Calculated properties

Crystal & Symmetry & Case & Theory & Remark & Result & experiment \\
\hline
TaNiB & Cmcm & - & r²SCAN, with independent particles & - & thin-film extinction coefficient (k) at λ = 365 nm 2.96; film refractive index at 365 nm 3.18 & - \\
Bi2ZnSr & I4/mmm, tetragonal & - & r²SCAN+rVV10, for the best-conducting or the mean polarisation & above a zero of ε1 at 1.58 eV that is too damped to count & energy of the first plasmon for the polarisation of highest conductivity or averaged over polarisations 12.63 eV & - \\
Sc5Ge2 & C2/c & (111) surface & DFT-r2SCAN & - & work function 3.0 eV & - \\
Bi2CoLu6 & P-62m, hexagonal & gap: HSE06, wavelength: 365, period: 100, width: 30, height: 150 & Meep, on PBEsol & - & 365 nm extinction ratio as a wire-grid polarizer 30.5 dB; wire-grid transmittance T at λ = 365 nm 65 % & - \\
ReV2C & P63/mmc, hexagonal & (0001) slab & DFT-r2SCAN & - & γ_surf 3.0 J/m^2 & - \\
TaFeLaCaO6 & Pc, monoclinic & - & r²SCAN+U & - & maximum magnetic moment on an individual atom 3.45 μ_B; saturation magnetic polarisation J_s 0.00 T; lowest energy among non-FM spin configurations, referenced to FM -5 meV per magnetic atom & - \\
Na2ZnPtO4 & P2/c & temperature: 300 & DFT-HSE06 & - & κ_L along the highest-κ_L direction (BTE, HSE06, 300 K) 9.28 W/mK; average isotopically pure lattice thermal conductivity at 300 K (BTE, HSE06) 6.38 W/mK; HSE06-BTE ratio of four-phonon to total scattering for heat-conducting modes at T = 300 K 7.4 %; phonon mean-free-path at a normalised accumulated thermal conductivity of 0.5 at 300 K (Peierls–Boltzmann equation, HSE06) 28.7 nm; lattice thermal conductivity along the a axis at 300 K from the Boltzmann transport equation with HSE06 4.83 W/mK; κ_L along b at 300 K (BTE, HSE06) 5.54 W/mK & - \\
ZnBa2 & I4/mmm, tetragonal & - & rev-vdW-DF2 & - & formation energy from the elements -0.2 eV/atom & - \\
ordered Ge0.5Si0.5S2 & I-4, tetragonal & - & r²SCAN+rVV10 & - & atomic volume 23 A^3/atom & - \\
Sr4Ga3Ge & Pmm2 & - & DFT-r2SCAN & - & D_calc 4.29 g/cc; energy relative to competing phases 39 meV per atom; cohesion energy 3.00 eV/atom; D(E_F) 0.70 per eV per atom & - \\
CsK(BH4)2 & R-3m & - & strained cells' levels (r²SCAN, without spin-orbit coupling) & - & electron DP constant 0.9 eV & - \\
AgZn2InTe4 & I-42m & - & DFT-HSE06 & - & calculated smallest direct gap 1.52 eV & - \\
BaAu2O4 & I41/a & - & r²SCAN with the gap of HSE06, with independent particles & - & thin-film extinction coefficient (k) at λ = 532 nm 0.00; film refractive index at 532 nm 2.43 & - \\
Zn3Rb2SiP4 & Ibam, orthorhombic & - & G₀W₀@r²SCAN (with r²SCAN's spin-orbit coupling added) & - & calculated E_g^dir (G0W0+SOC) 1.88 eV; smallest vertical gap minus band gap by single-shot GW including spin-orbit effects 0.05 eV & - \\
Ga2CaI6 & R3, rhombohedral & - & r²SCAN+rVV10 & - & D_calc 4.37 g/cc; energy relative to competing phases -17 meV per atom; cohesion energy 2.85 eV/atom & - \\
CdCa3O4 & Cmmm, orthorhombic & - & r²SCAN+rVV10 with independent particles and HSE06's gap & - & constringence 34.5 & - \\
Cu2SrGeS4 & P3221, trigonal & (01-14) slab & DFT-r2SCAN & - & γ_surf 0.6 J/m^2 & - \\
SnPb3Te4 & Cmmm, orthorhombic & - & r²SCAN+rVV10 & - & B_0 45 GPa & - \\
CuInGeSe4 & I-4 & - & DFT-HSE06 & - & calculated smallest direct gap 1.73 eV; calculated fundamental gap including spin–orbit effects 1.63 eV & CuInGeSe4 (tetragonal): band gap 1.23 eV \\
ordered Hg0.75Cd0.25Te & P-43m, cubic & temperature: 300 & Boltzmann equation in PBEsol & without scattering by electrons & isotropic average of κ_ph at T = 300 K from the Peierls-Boltzmann equation at the PBEsol level 1.28 W/mK; lowest directional κ_L at 300 K from the PBEsol phonon Boltzmann transport equation 1.28 W/mK; ratio of highest to lowest directional lattice thermal conductivity at 300 K from the Boltzmann transport equation with PBEsol 1.00 & - \\
GaGeO2 & R3m & - & DFT-r2SCAN & - & shear modulus G 47 GPa; modulus of elasticity 110 GPa & - \\
beta-Ga2O3 & C2/m, monoclinic & - & r²SCANh & - & atomic volume 10 A^3/atom & volume 10.44 Å³/atom (273 K, diffraction) \\
NiTi6N4 & Cmcm & - & DFT-r2SCAN & - & magnetic moment 0.0 μB/atom & - \\
Mn5GeSi2 & Amm2, orthorhombic & (011) slab & DFT-r2SCAN & - & γ_surf 1.7 J/m^2 & - \\
Tm4B3C4 & P-1 & - & DFT-r2SCAN & - & formation energy from the elements -0.7 eV/atom & - \\
CoZrP & Pnma, orthorhombic & gap: HSE06, wavelength: 193, period: 100, width: 30, height: 150 & an index that was given by hand & with an index that was given by hand & 193 nm extinction ratio as a wire-grid polarizer 22.6 dB; wire-grid transmittance T at λ = 193 nm 35 %; film refractive index at 193 nm 1.88; thin-film extinction coefficient (k) at λ = 193 nm 2.65 & - \\
SnSr2O4 & P42/ncm, tetragonal & - & r²SCAN, averaged at 300 K, over all directions & - & ⟨m_h*⟩ 4.98 m_0 & - \\
V2Ni2PbO8 & I41cd, tetragonal & - & r²SCAN+U & - & B_0 95 GPa & - \\
In2Ba & Imma, orthorhombic & - & phonons alone in r²SCAN, at 300 K & - & conduction-electron mean free path at 300 K calculated with r2SCAN plus any correction for spin-orbit interaction 14.4 nm; r2SCAN electron-phonon resistivity at 300 K, SOC-corrected where applicable 44.89 uOhm cm & - \\
Zn3GdN3 & P63/mmc, hexagonal & - & harmonic phonons (r²SCAN, with PBEsol's Born charges) & - & E_ZPE (r2SCAN) 53.4 meV per atom; maximum phonon frequency (r2SCAN) 635 1/cm; ω_min at cell-doubling q-points (r2SCAN, negative if imaginary) 29 1/cm; high-to-low edge ratio of the lowest-lying vibrational band gap at the r2SCAN level (1 if no gap opens) 1.03; r2SCAN harmonic volumetric specific heat at 298 K 2.741 MJ/(m³·K) & - \\
Sr2ScGaO5 & Ima2 & - & DFT-r2SCAN & - & lattice thermal conductivity along the most conductive direction at 300 K (BTE, r2SCAN) 3.18 W/mK & - \\
ordered Mg0.2Zn0.8Se & I-4, tetragonal & temperature: 600, bands: hse06, carriers: electrons, doping: 19 & phonons at Γ and the response to a field (r²SCAN) & - & total (electronic + ionic) dielectric constant passed to AMSET 8.9; effective polar phonon frequency in energy units 32 meV & - \\